Relaxed structures from a DFT study of Co on Al's site in AlN (P63mc)

They can include metastable forms, forms that only their symmetry keeps from distorting, and reference structures, such as a clean host or a free molecule. Many lattices were held, and may come from another functional.

A supercell with the defect (35 Al, 1 Co and 36 N atoms, charge +1, net moment 5 μB), relaxed in r2SCAN:
72
Lattice="9.3154 0 0 4.6577 8.0673 0 0 0 9.952" pbc="T T T"
Al 3.126 1.81 0.018
Al 6.19 1.81 0.018
Co 9.316 1.793 0.006
Al 4.658 4.482 0.009
Al 7.738 4.491 0.018
Al 10.893 4.491 0.018
Al 6.206 7.145 0.018
Al 12.425 7.145 0.018
Al 9.316 7.171 0.013
N 3.104 1.792 1.905
N 6.207 1.792 1.905
N 9.313 1.791 1.909
N 4.655 4.48 1.906
N 7.759 4.48 1.905
N 10.867 4.48 1.905
N 6.207 7.168 1.906
N 9.313 7.169 1.908
N 12.419 7.167 1.906
Al 1.58 0.88 2.503
Al 4.657 0.893 2.502
Al 7.735 0.88 2.503
Al 3.108 3.587 2.504
Al 6.207 3.587 2.504
Al 9.315 3.617 2.503
Al 4.657 6.271 2.504
Al 7.766 6.276 2.502
Al 10.865 6.276 2.502
N 1.555 0.899 4.392
N 4.66 0.899 4.396
N 7.766 0.899 4.392
N 3.108 3.588 4.397
N 6.212 3.588 4.397
N 9.318 3.587 4.392
N 4.66 6.276 4.397
N 7.765 6.277 4.396
N 10.871 6.277 4.396
Al 3.109 1.796 4.983
Al 6.207 1.796 4.984
Al 9.316 1.793 4.973
Al 4.658 4.482 4.986
Al 7.759 4.484 4.983
Al 10.872 4.484 4.983
Al 6.21 7.167 4.984
Al 9.316 7.171 4.986
Al 12.421 7.167 4.984
N 3.102 1.791 6.886
N 6.209 1.791 6.886
N 9.313 1.791 6.874
N 4.655 4.48 6.884
N 7.761 4.479 6.885
N 10.865 4.479 6.885
N 6.207 7.169 6.885
N 9.313 7.169 6.885
N 12.418 7.169 6.886
Al 1.551 0.897 7.436
Al 7.764 0.897 7.436
Al 9.315 3.583 7.436
Al 4.657 0.893 7.468
Al 3.107 3.587 7.467
Al 6.208 3.587 7.467
Al 4.657 6.272 7.467
Al 7.765 6.276 7.468
Al 10.865 6.276 7.468
N 1.564 0.893 9.366
N 4.66 0.898 9.37
N 7.756 0.893 9.366
N 3.108 3.588 9.368
N 6.212 3.588 9.368
N 9.318 3.598 9.366
N 4.66 6.276 9.368
N 7.766 6.277 9.37
N 10.87 6.277 9.37

A supercell with the defect (95 Al, 1 Co and 96 N atoms, charge +1, net moment 5 μB), relaxed in r2SCAN:
192
Lattice="12.4205 0 0 6.2102 10.7565 0 0 0 14.928" pbc="T T T"
Al 3.13 1.81 0.017
Al 6.21 1.795 0.008
Al 9.291 1.81 0.017
Co 12.421 1.793 0.004
Al 4.664 4.486 0.008
Al 7.757 4.486 0.008
Al 10.841 4.495 0.016
Al 14 4.494 0.017
Al 6.211 7.164 0.008
Al 9.314 7.17 0.007
Al 12.42 7.173 0.009
Al 15.527 7.17 0.008
Al 7.761 9.83 0.016
Al 17.081 9.83 0.016
Al 10.87 9.859 0.009
Al 13.971 9.859 0.009
N 3.105 1.793 1.905
N 6.21 1.793 1.904
N 9.315 1.794 1.905
N 12.42 1.792 1.908
N 4.656 4.481 1.905
N 7.763 4.481 1.905
N 10.867 4.481 1.905
N 13.974 4.481 1.905
N 6.21 7.171 1.905
N 9.314 7.17 1.904
N 12.42 7.17 1.906
N 15.526 7.17 1.904
N 7.762 9.859 1.905
N 10.867 9.86 1.906
N 13.973 9.86 1.906
N 17.079 9.859 1.905
Al 1.58 0.88 2.506
Al 4.664 0.894 2.501
Al 7.757 0.894 2.501
Al 10.84 0.88 2.506
Al 3.11 3.588 2.505
Al 6.21 3.586 2.499
Al 9.311 3.588 2.504
Al 12.42 3.617 2.506
Al 4.658 6.274 2.499
Al 7.762 6.274 2.499
Al 10.867 6.281 2.5
Al 13.974 6.281 2.501
Al 6.211 8.958 2.504
Al 9.321 8.96 2.5
Al 12.42 8.964 2.499
Al 15.52 8.96 2.5
N 1.551 0.898 4.392
N 4.657 0.897 4.395
N 7.764 0.897 4.395
N 10.871 0.898 4.392
N 3.105 3.586 4.396
N 6.211 3.586 4.395
N 9.316 3.586 4.396
N 12.421 3.583 4.392
N 4.658 6.275 4.395
N 7.763 6.275 4.395
N 10.868 6.274 4.395
N 13.973 6.274 4.395
N 6.211 8.964 4.396
N 9.315 8.965 4.395
N 12.421 8.964 4.395
N 15.527 8.965 4.395
Al 3.108 1.794 4.99
Al 6.21 1.794 4.988
Al 9.312 1.795 4.99
Al 12.42 1.793 4.993
Al 4.659 4.483 4.988
Al 7.761 4.483 4.988
Al 10.865 4.484 4.99
Al 13.976 4.484 4.99
Al 6.21 7.169 4.988
Al 9.315 7.17 4.988
Al 12.42 7.172 4.988
Al 15.526 7.17 4.988
Al 7.763 9.856 4.99
Al 10.869 9.86 4.988
Al 13.972 9.86 4.988
Al 17.078 9.856 4.99
N 3.104 1.792 6.885
N 6.21 1.792 6.884
N 9.316 1.792 6.885
N 12.42 1.792 6.887
N 4.657 4.481 6.885
N 7.763 4.481 6.885
N 10.868 4.481 6.885
N 13.972 4.481 6.885
N 6.21 7.171 6.885
N 9.315 7.171 6.884
N 12.42 7.17 6.884
N 15.525 7.171 6.884
N 7.762 9.86 6.885
N 10.867 9.86 6.884
N 13.973 9.86 6.884
N 17.078 9.86 6.885
Al 1.554 0.895 7.475
Al 4.659 0.896 7.473
Al 7.762 0.896 7.474
Al 10.866 0.895 7.475
Al 3.106 3.586 7.473
Al 6.21 3.585 7.474
Al 9.314 3.586 7.473
Al 12.42 3.587 7.475
Al 4.658 6.275 7.474
Al 7.763 6.275 7.474
Al 10.868 6.276 7.474
Al 13.973 6.276 7.474
Al 6.21 8.963 7.473
Al 9.317 8.963 7.474
Al 12.42 8.964 7.473
Al 15.524 8.963 7.474
N 1.554 0.896 9.375
N 4.658 0.897 9.373
N 7.763 0.897 9.373
N 10.867 0.896 9.375
N 3.106 3.586 9.374
N 6.211 3.586 9.372
N 9.316 3.586 9.374
N 12.421 3.587 9.375
N 4.658 6.275 9.372
N 7.764 6.275 9.372
N 10.868 6.275 9.373
N 13.974 6.275 9.373
N 6.211 8.964 9.374
N 9.316 8.964 9.373
N 12.421 8.964 9.372
N 15.526 8.964 9.373
Al 12.42 1.793 9.944
Al 3.109 1.794 9.955
Al 6.21 1.793 9.959
Al 9.312 1.794 9.955
Al 4.659 4.483 9.958
Al 7.761 4.483 9.958
Al 10.865 4.484 9.955
Al 13.975 4.484 9.955
Al 6.21 7.169 9.958
Al 9.315 7.171 9.959
Al 12.42 7.172 9.959
Al 15.526 7.171 9.959
Al 7.764 9.857 9.955
Al 10.869 9.86 9.959
Al 13.972 9.86 9.959
Al 17.077 9.857 9.955
N 3.104 1.793 11.861
N 6.21 1.792 11.86
N 9.315 1.793 11.861
N 12.42 1.792 11.851
N 4.658 4.482 11.859
N 7.762 4.482 11.859
N 10.867 4.481 11.861
N 13.973 4.481 11.861
N 6.21 7.17 11.859
N 9.315 7.171 11.86
N 12.42 7.17 11.859
N 15.525 7.17 11.86
N 7.761 9.86 11.861
N 10.867 9.86 11.86
N 13.973 9.86 11.86
N 17.079 9.859 11.861
Al 1.552 0.897 12.409
Al 4.66 0.894 12.443
Al 7.76 0.894 12.443
Al 10.868 0.897 12.409
Al 3.109 3.588 12.442
Al 6.21 3.586 12.444
Al 9.311 3.588 12.442
Al 12.421 3.584 12.409
Al 4.658 6.275 12.444
Al 7.763 6.275 12.444
Al 10.868 6.278 12.444
Al 13.973 6.278 12.443
Al 6.21 8.959 12.442
Al 9.318 8.963 12.444
Al 12.42 8.964 12.445
Al 15.523 8.962 12.443
N 1.563 0.892 14.341
N 4.656 0.896 14.345
N 7.765 0.896 14.345
N 10.858 0.891 14.341
N 3.107 3.587 14.344
N 6.211 3.585 14.345
N 9.314 3.587 14.344
N 12.422 3.596 14.341
N 4.658 6.276 14.345
N 7.764 6.276 14.345
N 10.87 6.274 14.345
N 13.972 6.274 14.345
N 6.211 8.963 14.344
N 9.315 8.966 14.345
N 12.421 8.964 14.346
N 15.526 8.966 14.345

A supercell with the defect (35 Al, 1 Co and 36 N atoms, charge +1, net moment 5 μB), relaxed in HSE06 with r2SCAN's correction to the forces for the k-mesh:
72
Lattice="9.3133 0 0 4.6567 8.0656 0 0 0 9.9491" pbc="T T T"
Al 3.126 1.812 0.019
Al 6.187 1.812 0.02
Co 9.314 1.793 0.005
Al 4.657 4.481 0.009
Al 7.735 4.491 0.018
Al 10.892 4.49 0.019
Al 6.204 7.142 0.019
Al 12.423 7.141 0.02
Al 9.313 7.17 0.013
N 3.103 1.792 1.906
N 6.205 1.792 1.906
N 9.31 1.79 1.902
N 4.654 4.479 1.905
N 7.756 4.479 1.905
N 10.865 4.479 1.905
N 6.206 7.165 1.905
N 9.311 7.167 1.908
N 12.416 7.165 1.906
Al 1.581 0.879 2.501
Al 4.656 0.893 2.502
Al 7.731 0.879 2.501
Al 3.108 3.587 2.504
Al 6.205 3.587 2.504
Al 9.313 3.618 2.501
Al 4.656 6.269 2.504
Al 7.764 6.275 2.502
Al 10.862 6.274 2.502
N 1.554 0.899 4.389
N 4.659 0.899 4.396
N 7.765 0.899 4.389
N 3.107 3.587 4.397
N 6.211 3.587 4.397
N 9.316 3.586 4.389
N 4.659 6.275 4.397
N 7.763 6.275 4.396
N 10.868 6.275 4.396
Al 3.108 1.795 4.982
Al 6.206 1.795 4.982
Al 9.314 1.792 4.971
Al 4.657 4.481 4.985
Al 7.757 4.483 4.982
Al 10.87 4.483 4.982
Al 6.209 7.165 4.982
Al 9.313 7.17 4.985
Al 12.419 7.165 4.982
N 3.101 1.79 6.884
N 6.208 1.79 6.884
N 9.311 1.79 6.871
N 4.654 4.479 6.882
N 7.759 4.478 6.884
N 10.862 4.478 6.884
N 6.206 7.168 6.884
N 9.311 7.167 6.883
N 12.416 7.168 6.884
Al 1.55 0.897 7.432
Al 7.763 0.897 7.432
Al 9.313 3.582 7.432
Al 4.656 0.893 7.465
Al 3.106 3.586 7.465
Al 6.206 3.586 7.465
Al 4.656 6.27 7.465
Al 7.763 6.274 7.465
Al 10.863 6.274 7.465
N 1.559 0.896 9.365
N 4.659 0.897 9.368
N 7.759 0.896 9.365
N 3.108 3.588 9.366
N 6.21 3.588 9.366
N 9.316 3.592 9.365
N 4.659 6.274 9.366
N 7.764 6.276 9.368
N 10.867 6.276 9.368

A supercell with the defect (35 Al, 1 Co and 36 N atoms, charge +1, net moment 5 μB), relaxed in PBEsol with r2SCAN's correction to the forces for the k-mesh:
72
Lattice="9.3391 0 0 4.6695 8.0879 0 0 0 9.9644" pbc="T T T"
Al 3.131 1.814 0.015
Al 6.209 1.814 0.015
Co 9.339 1.798 0.007
Al 4.67 4.494 0.009
Al 7.759 4.501 0.016
Al 10.92 4.501 0.015
Al 6.221 7.166 0.016
Al 9.339 7.19 0.012
Al 12.458 7.166 0.015
N 3.111 1.796 1.908
N 6.223 1.796 1.908
N 9.336 1.795 1.905
N 4.667 4.491 1.91
N 7.778 4.491 1.909
N 10.894 4.49 1.908
N 6.222 7.186 1.909
N 9.336 7.187 1.912
N 12.45 7.185 1.908
Al 1.581 0.884 2.503
Al 4.669 0.894 2.503
Al 7.757 0.883 2.503
Al 3.115 3.596 2.506
Al 6.223 3.596 2.506
Al 9.338 3.623 2.503
Al 4.669 6.287 2.506
Al 7.785 6.292 2.504
Al 10.892 6.292 2.503
N 1.559 0.901 4.397
N 4.672 0.902 4.403
N 7.785 0.901 4.397
N 3.116 3.597 4.404
N 6.229 3.597 4.404
N 9.342 3.597 4.397
N 4.672 6.293 4.404
N 7.785 6.293 4.403
N 10.899 6.293 4.403
Al 3.116 1.8 4.989
Al 6.224 1.8 4.989
Al 9.339 1.798 4.977
Al 4.67 4.494 4.991
Al 7.78 4.495 4.989
Al 10.899 4.495 4.989
Al 6.226 7.186 4.989
Al 9.339 7.19 4.991
Al 12.453 7.186 4.989
N 3.109 1.794 6.896
N 6.225 1.795 6.896
N 9.336 1.795 6.88
N 4.667 4.491 6.893
N 7.781 4.49 6.896
N 10.892 4.49 6.896
N 6.223 7.188 6.896
N 9.336 7.187 6.894
N 12.45 7.188 6.896
Al 1.552 0.9 7.449
Al 7.786 0.901 7.45
Al 9.339 3.59 7.449
Al 4.669 0.895 7.477
Al 3.115 3.596 7.475
Al 6.223 3.596 7.475
Al 4.669 6.288 7.475
Al 7.785 6.292 7.477
Al 10.893 6.292 7.477
N 1.561 0.9 9.383
N 4.672 0.9 9.383
N 7.783 0.9 9.383
N 3.117 3.598 9.379
N 6.228 3.598 9.38
N 9.342 3.599 9.384
N 4.672 6.292 9.38
N 7.786 6.294 9.383
N 10.898 6.293 9.383
